In experiments on Ba2ZnO3 (C2/c), the volume is 17.36 Å³/atom (diffraction). When orthorhombic Ba₂ZnO₃ (space group Immm) is calculated with PBEsol, the volume is 17 Å³/atom. We ran r2SCAN+rVV10 on triclinic C₄H₅BrClN₃ (space group P1̄) (biaxially strained by +4.5% in the (001) plane, cell otherwise fixed) and found that its energy relative to the unstrained cell is 3.992 meV/atom and its mean in-plane stress, positive in tension is 0.975 GPa. When orthorhombic Lu₃AlO₆ (space group Cmc2₁) (under biaxial strain of +2.4% in the (100) plane) is calculated with PBEsol, the electron effective mass is 0.35 m_e. When hydrogen bromide phase III (space group Cmc2₁) (under biaxial strain of +2.4% in the (001) plane) is calculated with r²SCAN, the hole mass (harmonic mean over directions) is 1.293 m_e.